Computed values

Task: estimate the DFT-r2SCAN result for Ag₃CuMg₄Sb₄ in I-4m2, tetragonal.
Answer: volume 21.7 Å³ per atom

Task: estimate the r²SCAN+rVV10 result for Nb2O3F3 in C2/c.
Answer: volume 15.5 Å³ per atom

Task: estimate the r²SCAN+D4 result for Bi₆PoTe₂ in P-3m1, trigonal.
Answer: volume 34.6 Å³ per atom

Q: What does DFT-r2SCAN give for ordered Na₂Ga₀.₅Al₀.₅TaO₅ in Cc, monoclinic?
A: The volume is 12.3 Å³ per atom.

Q: What does DFT-r2SCAN give for Al₁₂Be₁₂Li₅ in I-43m, cubic?
A: The volume is 12.5 Å³ per atom.

Task: estimate the r²SCAN+rVV10 result for LiGeTe₂ in R-3m, rhombohedral.
Answer: volume 24.5 Å³ per atom

Q: What does DFT-r2SCAN give for AuAg₂Ge₂Si₃P₆ in Cm, monoclinic?
A: The volume is 18.9 Å³ per atom.

Q: What does DFT-HSE06 give for ZnAl2Te4 in P-42c?
A: The volume is 31.1 Å³ per atom.

Q: What does DFT-r2SCAN give for Al₂GaBO₆ in Pnma, orthorhombic?
A: The volume is 8.6 Å³ per atom.

Task: estimate the r²SCAN+U result for rock-salt MnO in Fm-3m.
Answer: volume 10.9 Å³ per atom
When it is measured, the volume is 10.99 Å³/atom (diffraction).

Q: What does DFT-r2SCAN give for SnCdPd₂Ba in P4/nmm, tetragonal?
A: The volume is 24.6 Å³ per atom.

Q: What does DFT-r2SCAN give for GaSc₅Ge₂ in Cmcm, orthorhombic?
A: The volume is 20.4 Å³ per atom.

Q: What does DFT-r2SCAN give for Zn5SeS4 in I-4m2?
A: The volume is 20.2 Å³ per atom.

Q: What does r²SCANh give for Ca2Hg2Ti3GeO12 in P21/c?
A: The volume is 10.9 Å³ per atom.

Task: estimate the DFT-PBEsol result for Ga₂BeHf in P4/mmm, tetragonal.
Answer: volume 14.7 Å³ per atom

Q: What does DFT-r2SCAN give for LaP in P6₃/mmc, hexagonal?
A: The volume is 28.1 Å³ per atom.
As measured, LaP (Fm-3m) has a volume of 27.34 Å³/atom (diffraction).

Task: estimate the r²SCAN+rVV10 result for metamunirite (VNaO₃).
Answer: volume 13.3 Å³ per atom
Measurements on VNaO3 (Pnma) find a volume of 13.85 Å³/atom (diffraction).

Q: What does DFT-r2SCAN give for MgCoGe in P4/nmm?
A: The volume is 15.2 Å³ per atom.

Q: What does HSE06+D3 give for MgZnP2S6 in P-31c?
A: The volume is 19.2 Å³ per atom.

Task: estimate the DFT-r2SCAN result for Cd₂NbTi in P4mm, tetragonal.
Answer: volume 18.9 Å³ per atom

Task: estimate the DFT-r2SCAN result for In₉Cu₂Eu₃ in Immm, orthorhombic.
Answer: volume 24.5 Å³ per atom

Task: estimate the r²SCAN+rVV10 result for CsSn2I5 in C2/m.
Answer: volume 45.0 Å³ per atom

Task: estimate the r²SCAN+rVV10 result for Ti₂NdKO₆ in Fm-3m, cubic.
Answer: volume 11.6 Å³ per atom

Task: estimate the DFT-r2SCAN result for Al₄Ga₃Ag₂TlSe₁₂ in P2₁, monoclinic.
Answer: volume 26.1 Å³ per atom

Q: What does DFT-r2SCAN give for Sc₂SbI₂ in P-3m1, trigonal?
A: The volume is 31.6 Å³ per atom.

Task: estimate the DFT-HSE06 result for PaBi₃Sr₄O₁₂ in P-1, triclinic.
Answer: volume 15.7 Å³ per atom

Task: estimate the r²SCAN+rVV10 result for Al₂CuKTe₄ in I-4, tetragonal.
Answer: volume 31.3 Å³ per atom

Q: What does r²SCAN+U give for CuTlO in Cmcm, orthorhombic?
A: The volume is 19.0 Å³ per atom.

Task: estimate the DFT-r2SCAN result for MoON in Pc, monoclinic.
Answer: volume 11.3 Å³ per atom

Q: What does DFT-r2SCAN give for Pd₆RhMg₄As₆ in Im-3m, cubic?
A: The volume is 16.4 Å³ per atom.

Task: estimate the DFT-r2SCAN result for YScN2 in R-3m.
Answer: volume 13.0 Å³ per atom

Task: estimate the DFT-r2SCAN result for MoVCaSrO₆ in P2₁, monoclinic.
Answer: volume 11.7 Å³ per atom